Computed values

| formula | space group | functional | result | experimental value |
|---|---|---|---|---|
| orthorhombic CuInSnS4 | Imma | Boltzmann equation in r2SCAN | proportion of κL due to wave-like phonon tunnelling at 300 K (Boltzmann equation, r2SCAN) 5.62 %; ratio of κL in the most conductive direction to that in the least conductive at 300 K (Boltzmann transport, r²SCAN) 1.31; κ_lat along the lowest-conductivity axis (T = 300 K, BTE, r²SCAN) 3.25 W/(m K); r2SCAN Boltzmann-equation mean phonon linewidth relative to frequency at 300 K 2.68 %; mean phonon thermal conductivity at 300 K calculated with the r2SCAN functional 3.84 W/(m K) | - |
| 1:2 ordered perovskite Ba3MgTa2O9 | - | Boltzmann equation in r2SCAN | proportion of κL due to wave-like phonon tunnelling at 300 K (Boltzmann equation, r2SCAN) 7.17 %; ratio of κL in the most conductive direction to that in the least conductive at 300 K (Boltzmann transport, r²SCAN) 1.15; κ_lat along the lowest-conductivity axis (T = 300 K, BTE, r²SCAN) 5.56 W/(m K); r2SCAN Boltzmann-equation mean phonon linewidth relative to frequency at 300 K 1.62 %; mean phonon thermal conductivity at 300 K calculated with the r2SCAN functional 6.1 W/(m K) | - |
| orthorhombic Mn2SnS4 | Pnma | Boltzmann equation in r2SCAN | proportion of κL due to wave-like phonon tunnelling at 300 K (Boltzmann equation, r2SCAN) 21.76 %; r2SCAN Boltzmann-equation mean phonon linewidth relative to frequency at 300 K 4.76 % | - |
| orthorhombic NiSeO4 | Cmcm | Boltzmann equation in r2SCAN | proportion of κL due to wave-like phonon tunnelling at 300 K (Boltzmann equation, r2SCAN) 2.22 %; r2SCAN Boltzmann-equation mean phonon linewidth relative to frequency at 300 K 1.58 % | - |
| cubic Ca6SnO8 | Fm-3m | Boltzmann equation in r2SCAN | proportion of κL due to wave-like phonon tunnelling at 300 K (Boltzmann equation, r2SCAN) 4.38 %; ratio of κL in the most conductive direction to that in the least conductive at 300 K (Boltzmann transport, r²SCAN) 1.00; κ_lat along the lowest-conductivity axis (T = 300 K, BTE, r²SCAN) 8.66 W/(m K); r2SCAN Boltzmann-equation mean phonon linewidth relative to frequency at 300 K 1.66 %; mean phonon thermal conductivity at 300 K calculated with the r2SCAN functional 8.66 W/(m K) | - |
| tetragonal ErOBr | P4/nmm | Boltzmann equation in r2SCAN+rVV10 | proportion of κL due to wave-like phonon tunnelling at 300 K (Boltzmann equation, r2SCAN) 1.50 %; ratio of κL in the most conductive direction to that in the least conductive at 300 K (Boltzmann transport, r²SCAN) 10.66; κ_lat along the lowest-conductivity axis (T = 300 K, BTE, r²SCAN) 0.90 W/(m K); r2SCAN Boltzmann-equation mean phonon linewidth relative to frequency at 300 K 1.40 %; mean phonon thermal conductivity κph at 300 K calculated using r2SCAN with van der Waals corrections 6.69 W/(m K) | - |
| zinc-blende CdSe | - | Boltzmann equation in r2SCAN+rVV10 | proportion of κL due to wave-like phonon tunnelling at 300 K (Boltzmann equation, r2SCAN) 2.09 %; ratio of κL in the most conductive direction to that in the least conductive at 300 K (Boltzmann transport, r²SCAN) 1.00; κ_lat along the lowest-conductivity axis (T = 300 K, BTE, r²SCAN) 7.07 W/(m K); mean fractional phonon linewidth ⟨Γ/ω⟩ at T = 300 K from vdW-corrected r²SCAN 2.6 %; direction-averaged lattice contribution to the thermal conductivity at 300 K from Boltzmann transport theory at the r2SCAN level 7.07 W/(m K) | CdSe (P63mc): thermal conductivity = 9 W/(m K) (295 K) |
| trigonal Mg2Al2Se5 | P-3m1 | Boltzmann equation in r2SCAN+rVV10 | proportion of κL due to wave-like phonon tunnelling at 300 K (Boltzmann equation, r2SCAN) 1.98 %; ratio of the largest to the smallest principal lattice thermal conductivity at 300 K in r2SCAN with van der Waals interactions 7.79; κ_lat along the lowest-conductivity axis (T = 300 K, BTE, r²SCAN) 1.07 W/(m K); mean fractional phonon linewidth ⟨Γ/ω⟩ at T = 300 K from vdW-corrected r²SCAN 1.9 %; direction-averaged lattice contribution to the thermal conductivity at 300 K from Boltzmann transport theory at the r2SCAN level 5.92 W/(m K) | - |
| rhombohedral CdBe3Se4 | R3m | Boltzmann equation in r2SCAN | proportion of κL due to wave-like phonon tunnelling at 300 K (Boltzmann equation, r2SCAN) 1.19 %; ratio of κL in the most conductive direction to that in the least conductive at 300 K (Boltzmann transport, r²SCAN) 2.30; κ_lat along the lowest-conductivity axis (T = 300 K, BTE, r²SCAN) 5.91 W/(m K); r2SCAN Boltzmann-equation mean phonon linewidth relative to frequency at 300 K 0.97 %; mean phonon thermal conductivity at 300 K calculated with the r2SCAN functional 11.0 W/(m K) | - |
| monoclinic ordered Ga0.75Al0.25N | Pm | Boltzmann equation in r2SCAN | proportion of κL due to wave-like phonon tunnelling at 300 K (Boltzmann equation, r2SCAN) 0.00 %; ratio of κL in the most conductive direction to that in the least conductive at 300 K (Boltzmann transport, r²SCAN) 1.30; κ_lat along the lowest-conductivity axis (T = 300 K, BTE, r²SCAN) 126.41 W/(m K); r2SCAN Boltzmann-equation mean phonon linewidth relative to frequency at 300 K 0.30 %; mean phonon thermal conductivity at 300 K calculated with the r2SCAN functional 141.22 W/(m K) | - |
| BaLa2PtO5 | P4/mbm | Boltzmann equation in r2SCAN | proportion of κL due to wave-like phonon tunnelling at 300 K (Boltzmann equation, r2SCAN) 17.00 %; ratio of κL in the most conductive direction to that in the least conductive at 300 K (Boltzmann transport, r²SCAN) 1.12; κ_lat along the lowest-conductivity axis (T = 300 K, BTE, r²SCAN) 2.46 W/(m K); r2SCAN Boltzmann-equation mean phonon linewidth relative to frequency at 300 K 3.10 %; mean phonon thermal conductivity at 300 K calculated with the r2SCAN functional 2.56 W/(m K) | - |
| Cu2InAlSe2S2 | C2 | Boltzmann equation in r2SCAN | proportion of κL due to wave-like phonon tunnelling at 300 K (Boltzmann equation, r2SCAN) 1.80 %; ratio of κL in the most conductive direction to that in the least conductive at 300 K (Boltzmann transport, r²SCAN) 1.19; κ_lat along the lowest-conductivity axis (T = 300 K, BTE, r²SCAN) 4.62 W/(m K); r2SCAN Boltzmann-equation mean phonon linewidth relative to frequency at 300 K 2.85 %; direction-averaged lattice contribution to the thermal conductivity at 300 K from Boltzmann transport theory at the r2SCAN level 5.04 W/(m K) | - |
| tetragonal PbLa2S4 | I-42d | Boltzmann equation in r2SCAN | proportion of κL due to wave-like phonon tunnelling at 300 K (Boltzmann equation, r2SCAN) 36.55 %; ratio of κL in the most conductive direction to that in the least conductive at 300 K (Boltzmann transport, r²SCAN) 1.07; κ_lat along the lowest-conductivity axis (T = 300 K, BTE, r²SCAN) 0.78 W/(m K); r2SCAN Boltzmann-equation mean phonon linewidth relative to frequency at 300 K 5.13 %; direction-averaged lattice contribution to the thermal conductivity at 300 K from Boltzmann transport theory at the r2SCAN level 0.81 W/(m K) | - |
| monoclinic Cd2UO5 | C2/c | Boltzmann equation in r2SCAN | proportion of κL due to wave-like phonon tunnelling at 300 K (Boltzmann equation, r2SCAN) 28.41 %; ratio of κL in the most conductive direction to that in the least conductive at 300 K (Boltzmann transport, r²SCAN) 1.53; minimum over directions of the r2SCAN lattice thermal conductivity (LTC) at 300 K 1.12 W/(m K); r2SCAN Boltzmann-equation mean phonon linewidth relative to frequency at 300 K 5.39 %; direction-averaged lattice contribution to the thermal conductivity at 300 K from Boltzmann transport theory at the r2SCAN level 1.41 W/(m K) | - |
| Cu2BeSiTe4 | I-42m | Boltzmann equation in r2SCAN | proportion of κL due to wave-like phonon tunnelling at 300 K (Boltzmann equation, r2SCAN) 0.63 %; ratio of κL in the most conductive direction to that in the least conductive at 300 K (Boltzmann transport, r²SCAN) 1.29; minimum over directions of the r2SCAN lattice thermal conductivity (LTC) at 300 K 11.2 W/(m K); r2SCAN Boltzmann-equation mean phonon linewidth relative to frequency at 300 K 0.90 %; direction-averaged lattice contribution to the thermal conductivity at 300 K from Boltzmann transport theory at the r2SCAN level 13.35 W/(m K) | - |
| Cu2MgSiTe4 | I-42m | Boltzmann equation in r2SCAN | proportion of κL due to wave-like phonon tunnelling at 300 K (Boltzmann equation, r2SCAN) 1.11 %; ratio of κL in the most conductive direction to that in the least conductive at 300 K (Boltzmann transport, r²SCAN) 1.27; κ_lat along the lowest-conductivity axis (T = 300 K, BTE, r²SCAN) 5.23 W/(m K); r2SCAN Boltzmann-equation mean phonon linewidth relative to frequency at 300 K 1.23 %; direction-averaged lattice contribution to the thermal conductivity at 300 K from Boltzmann transport theory at the r2SCAN level 6.15 W/(m K) | - |
| orthorhombic Na5YO4 | Immm | Boltzmann equation in r2SCAN | proportion of κL due to wave-like phonon tunnelling at 300 K (Boltzmann equation, r2SCAN) 9.03 %; ratio of κL in the most conductive direction to that in the least conductive at 300 K (Boltzmann transport, r²SCAN) 2.07; κ_lat along the lowest-conductivity axis (T = 300 K, BTE, r²SCAN) 3.38 W/(m K); r2SCAN average phonon linewidth-to-frequency ratio at 300 K 3.4 %; direction-averaged lattice contribution to the thermal conductivity at 300 K from Boltzmann transport theory at the r2SCAN level 4.63 W/(m K) | - |
| monoclinic Sm2(CN2)3 | C2/m | Boltzmann equation in r2SCAN | proportion of κL due to wave-like phonon tunnelling at 300 K (Boltzmann equation, r2SCAN) 2.59 %; ratio of κL in the most conductive direction to that in the least conductive at 300 K (Boltzmann transport, r²SCAN) 1.97; κ_lat along the lowest-conductivity axis (T = 300 K, BTE, r²SCAN) 5.73 W/(m K); r2SCAN average phonon linewidth-to-frequency ratio at 300 K 1.8 %; mean phonon thermal conductivity at 300 K calculated with the r2SCAN functional 8.01 W/(m K) | - |
| rhombohedral Ti8O13 | R-3 | Boltzmann equation in r2SCAN | proportion of κL due to wave-like phonon tunnelling at 300 K (Boltzmann equation, r2SCAN) 26.81 %; ratio of κL in the most conductive direction to that in the least conductive at 300 K (Boltzmann transport, r²SCAN) 1.13; κ_lat along the lowest-conductivity axis (T = 300 K, BTE, r²SCAN) 2.48 W/(m K); r2SCAN Boltzmann-equation mean phonon linewidth relative to frequency at 300 K 4.46 %; mean phonon thermal conductivity at 300 K calculated with the r2SCAN functional 2.59 W/(m K) | - |
| In2S3 | R-3c | Boltzmann equation in r2SCAN | proportion of κL due to wave-like phonon tunnelling at 300 K (Boltzmann equation, r2SCAN) 6.10 %; lattice thermal conductivity anisotropy κ_max/κ_min at 300 K (r2SCAN) 1.27; minimum over directions of the r2SCAN lattice thermal conductivity (LTC) at 300 K 3.49 W/(m K); r2SCAN average phonon linewidth-to-frequency ratio at 300 K 3.0 %; direction-averaged lattice contribution to the thermal conductivity at 300 K from Boltzmann transport theory at the r2SCAN level 3.81 W/(m K) | - |
| spinel ZnRh2O4 | - | Boltzmann equation in r2SCAN | proportion of κL due to wave-like phonon tunnelling at 300 K (Boltzmann equation, r2SCAN) 0.79 %; ratio of κL in the most conductive direction to that in the least conductive at 300 K (Boltzmann transport, r²SCAN) 1.00; κ_lat along the lowest-conductivity axis (T = 300 K, BTE, r²SCAN) 52.38 W/(m K); r2SCAN average phonon linewidth-to-frequency ratio at 300 K 0.3 %; direction-averaged lattice contribution to the thermal conductivity at 300 K from Boltzmann transport theory at the r2SCAN level 52.38 W/(m K) | - |
| Cu4MnSe4 | I-42m | Boltzmann equation in r2SCAN | proportion of κL due to wave-like phonon tunnelling at 300 K (Boltzmann equation, r2SCAN) 3.14 %; r2SCAN Boltzmann-equation mean phonon linewidth relative to frequency at 300 K 3.20 % | - |
| monoclinic La5AlSi2O13 | Pm | Boltzmann equation in r2SCAN | proportion of κL due to wave-like phonon tunnelling at 300 K (Boltzmann equation, r2SCAN) 40.98 %; ratio of κL in the most conductive direction to that in the least conductive at 300 K (Boltzmann transport, r²SCAN) 1.14; κ_lat along the lowest-conductivity axis (T = 300 K, BTE, r²SCAN) 1.35 W/(m K); r2SCAN Boltzmann-equation mean phonon linewidth relative to frequency at 300 K 5.17 %; mean phonon thermal conductivity at 300 K calculated with the r2SCAN functional 1.45 W/(m K) | - |
| hexagonal SrIn2As2 | P6_3/mmc | Boltzmann equation in r2SCAN | proportion of κL due to wave-like phonon tunnelling at 300 K (Boltzmann equation, r2SCAN) 1.86 %; r2SCAN Boltzmann-equation mean phonon linewidth relative to frequency at 300 K 0.92 % | - |
| hexagonal La2O2S | - | Boltzmann equation in r2SCAN | proportion of κL due to wave-like phonon tunnelling at 300 K (Boltzmann equation, r2SCAN) 1.00 %; ratio of κL in the most conductive direction to that in the least conductive at 300 K (Boltzmann transport, r²SCAN) 1.36; κ_lat along the lowest-conductivity axis (T = 300 K, BTE, r²SCAN) 8.64 W/(m K); r2SCAN Boltzmann-equation mean phonon linewidth relative to frequency at 300 K 1.70 %; direction-averaged lattice contribution to the thermal conductivity at 300 K from Boltzmann transport theory at the r2SCAN level 10.69 W/(m K); mean phonon thermal conductivity κph at 300 K and 20 nm grain size calculated with the r2SCAN functional 3.38 W/(m K) | thermal conductivity = 0.05 W/(cm K), or 5 W/(m K) (hexagonal, single crystal) |
| triclinic NdBO3 | - | Boltzmann equation in r2SCAN | proportion of κL due to wave-like phonon tunnelling at 300 K (Boltzmann equation, r2SCAN) 13.22 %; ratio of κL in the most conductive direction to that in the least conductive at 300 K (Boltzmann transport, r²SCAN) 1.71; minimum over directions of the r2SCAN lattice thermal conductivity (LTC) at 300 K 1.93 W/(m K); r2SCAN Boltzmann-equation mean phonon linewidth relative to frequency at 300 K 2.81 %; direction-averaged lattice contribution to the thermal conductivity at 300 K from Boltzmann transport theory at the r2SCAN level 2.72 W/(m K) | - |
| Cu2HgSiTe2Se2 | C2 | Boltzmann equation in r2SCAN+rVV10 | proportion of κL due to wave-like phonon tunnelling at 300 K (Boltzmann equation, r2SCAN) 5.69 %; ratio of κL in the most conductive direction to that in the least conductive at 300 K (Boltzmann transport, r²SCAN) 1.47; κ_lat along the lowest-conductivity axis (T = 300 K, BTE, r²SCAN) 1.18 W/(m K); r2SCAN Boltzmann-equation mean phonon linewidth relative to frequency at 300 K 3.22 %; mean phonon thermal conductivity κph at 300 K calculated using r2SCAN with van der Waals corrections 1.53 W/(m K) | - |
| hexagonal InGaSe3 | P6_1 | Boltzmann equation in r2SCAN | proportion of κL due to wave-like phonon tunnelling at 300 K (Boltzmann equation, r2SCAN) 9.00 %; lattice thermal conductivity anisotropy κ_max/κ_min at 300 K (r2SCAN) 1.22; minimum over directions of the r2SCAN lattice thermal conductivity (LTC) at 300 K 1.73 W/(m K); r2SCAN average phonon linewidth-to-frequency ratio at 300 K 2.0 %; direction-averaged lattice contribution to the thermal conductivity at 300 K from Boltzmann transport theory at the r2SCAN level 1.86 W/(m K) | - |
| Ag2Ga2SeS3 | C2 | Boltzmann equation in r2SCAN+rVV10 | proportion of κL due to wave-like phonon tunnelling at 300 K (Boltzmann equation, r2SCAN) 20.05 %; ratio of κL in the most conductive direction to that in the least conductive at 300 K (Boltzmann transport, r²SCAN) 1.15; κ_lat along the lowest-conductivity axis (T = 300 K, BTE, r²SCAN) 0.60 W/(m K); r2SCAN Boltzmann-equation mean phonon linewidth relative to frequency at 300 K 4.33 %; direction-averaged lattice contribution to the thermal conductivity at 300 K from Boltzmann transport theory at the r2SCAN level 0.64 W/(m K) | - |
| Ga4SiSb2Te | I-42m | Boltzmann equation in r2SCAN+rVV10 | proportion of κL due to wave-like phonon tunnelling at 300 K (Boltzmann equation, r2SCAN) 0.53 %; ratio of κL in the most conductive direction to that in the least conductive at 300 K (Boltzmann transport, r²SCAN) 1.17; κ_lat along the lowest-conductivity axis (T = 300 K, BTE, r²SCAN) 11.93 W/(m K); r2SCAN Boltzmann-equation mean phonon linewidth relative to frequency at 300 K 0.63 %; direction-averaged lattice contribution to the thermal conductivity at 300 K from Boltzmann transport theory at the r2SCAN level 13.27 W/(m K) | - |
| tetragonal CuAl3As2Se2 | P-4m2 | Boltzmann equation in r2SCAN | proportion of κL due to wave-like phonon tunnelling at 300 K (Boltzmann equation, r2SCAN) 0.77 %; ratio of κL in the most conductive direction to that in the least conductive at 300 K (Boltzmann transport, r²SCAN) 2.12; κ_lat along the lowest-conductivity axis (T = 300 K, BTE, r²SCAN) 5.92 W/(m K); r2SCAN Boltzmann-equation mean phonon linewidth relative to frequency at 300 K 1.07 %; mean phonon thermal conductivity at 300 K calculated with the r2SCAN functional 10.35 W/(m K) | - |
| InGaAsP | R3m | Boltzmann equation in r2SCAN+rVV10 | proportion of κL due to wave-like phonon tunnelling at 300 K (Boltzmann equation, r2SCAN) 0.32 %; ratio of κL in the most conductive direction to that in the least conductive at 300 K (Boltzmann transport, r²SCAN) 1.11; κ_lat along the lowest-conductivity axis (T = 300 K, BTE, r²SCAN) 20.34 W/(m K); r2SCAN Boltzmann-equation mean phonon linewidth relative to frequency at 300 K 1.01 %; mean phonon thermal conductivity κph at 300 K calculated using r2SCAN with van der Waals corrections 21.8 W/(m K) | - |